Bi2OS2 (P4/nmm): calculated and measured properties

### Lattice constant c
| source | value | notes |
|---|---|---|
| PBE+D3(BJ) | 13.84 Å | calculated |
| rVV10 | 14.15 Å | calculated |
| HSE06+D3 | 13.97 Å | calculated |
| r²SCAN+D3(BJ) | 13.9 Å | calculated |
| experiment | 13.808 Å | powder XRD |
| experiment | 13.802 Å | tetragonal layered, CeOBiS2 type, 300 K, synchrotron powder XRD |

### Lattice constant a
| source | value | notes |
|---|---|---|
| rVV10 | 4.009 Å | calculated |
| HSE06+D3 | 3.927 Å | calculated |
| PBE+D3(BJ) | 3.948 Å | calculated |
| r²SCAN+D3(BJ) | 3.946 Å | calculated |
| experiment | 3.961 Å | powder XRD |

### Band gap
| source | value | notes |
|---|---|---|
| EV93 | 1.15 eV | calculated |
| optB88-vdW | 0.91 eV | calculated |
| GW (G₀W₀@r²SCAN) | 1.37 eV | calculated |
| vdW-DF-C09 | 0.86 eV | calculated |
| PBE+D3(BJ) | 0.89 eV | calculated |
| DSH+SOC | 0.56 eV | calculated |
| r²SCAN+D4 | 1.10 eV | calculated |
| optB86b-vdW | 0.91 eV | calculated |
| LDA | 0.81 eV | calculated |
| HSE06 | 1.30 eV | calculated |
| HSE12 | 1.62 eV | calculated |
| r²SCAN | 1.12 eV | calculated |
| mBJ | 1.29 eV | calculated |
| HSE06@PBE | 1.17 eV | calculated |
| experiment | 0.99 eV | tetragonal layered, CeOBiS2 type, powder, diffuse reflectance |